DFT results

[r2SCAN] Co₅V₄As₅ [I4̄] (remark: without LO-TO splitting): highest zone-center phonon frequency = 340 cm⁻¹
[r2SCAN] TaRuSb [F-43m] (remark: without LO-TO splitting): highest zone-center phonon frequency = 233 cm⁻¹
[r2SCAN+rVV10] HgC₃NH₄Cl₂ [P1̄] (remark: without LO-TO splitting): highest zone-center phonon frequency = 3165 cm⁻¹
[r2SCAN] Ga₂CaGeO₆ [C2/c] (remark: has imaginary modes; without LO-TO splitting): highest zone-center phonon frequency = 833 cm⁻¹
[r2SCAN+rVV10] La₂TeI₂ [R3̄m] (remark: without LO-TO splitting): highest zone-center phonon frequency = 165 cm⁻¹
[r2SCAN+U] β-manganese dioxide [P4₂/mnm] (remark: without LO-TO splitting): highest zone-center phonon frequency = 800 cm⁻¹ [observed: MnO2 (lambda, delithiated spinel, Fd-3m): highest zone-centre phonon 640 cm⁻¹ (powder, ex situ Raman mapping)]
[r2SCAN] OsCa₃LiO₆ [R3̄c] (remark: without LO-TO splitting): highest zone-center phonon frequency = 744 cm⁻¹
[r2SCAN] Ba7Ir6O19 [C2/m] (remark: has imaginary modes; without LO-TO splitting): highest zone-center phonon frequency = 685 cm⁻¹